Ga2RhC4O4Cl7 (P-1): calculated and measured properties

### Volume
| source | value | notes |
|---|---|---|
| lab | 22.90 Å³/atom | diffraction |
| r2SCAN+rVV10 | 21.89 Å³/atom | calculated |